Task: estimate the r2SCAN+rVV10 result for NaSH (sodium bisulfide) [Imm2, orthorhombic].
Answer: mean atomic volume 16.9 Å3/atom

Task: estimate the r2SCAN+rVV10 result for La2SiBr2 [P21/m, monoclinic].
Answer: ΔHf -1.62 eV atom⁻¹

Q: What does hybrid DFT (HSE06) give for In5As3Te3 [Pmm2, orthorhombic]?
A: The ΔHf is -0.38 eV atom⁻¹.

Task: estimate the r2SCAN+rVV10 result for Ba2ZrO3F2 [Imm2].
Answer: ΔHf -3.73 eV atom⁻¹

Q: What does r2SCAN+U give for Tl3CoF6 [R-3m, rhombohedral]?
A: The magnetic moment per atom is 0.00 μB/atom.

Q: What does DFT (r2SCAN) give for HfSiAs [P4/nmm]?
A: The r2SCAN resistivity of a square wire of width 8 nm at room temperature is 29.3 uOhm cm.

Task: estimate the r2SCAN, static, by perturbation theory result for BeSO4 [I-4].
Answer: static Kurtz–Perry effective NLO coefficient dKP 0.57 pm/V and largest static nonlinear optical coefficient d for parallel polarisations 0.77 pm/V

Task: estimate the DFT (PBEsol) result for BaCuZnP2 [I-4m2] (wavelength: 633, thickness: 10).
Answer: smallest eigenvalue of the plasma frequency tensor 3.33 eV, reflectance at 633 nm 32 %, Q_LSP (−ε′/ε″) at 633 nm 0.00, L* colour parameter 65, a* -2 and b* (yellowness/blueness) -3

Q: What does DFT (r2SCAN) give for CaCu5-type SrCu5?
A: The ΔHf is -0.05 eV atom⁻¹.

Task: estimate the DFT (r2SCAN) result for LiFeAl2 [Fm-3m, cubic].
Answer: mean atomic volume 13.3 Å3/atom

Task: estimate the DFT (r2SCAN) result for SrCd2Sb2 [P-3m1, trigonal].
Answer: electron effective mass m* 0.14 m_0

Task: estimate the DFT (r2SCAN) result for NaCuSe [P4/nmm, tetragonal].
Answer: mean atomic volume 18.7 Å3/atom
Experiment gives it a volume of 19.11 Å³/atom (diffraction).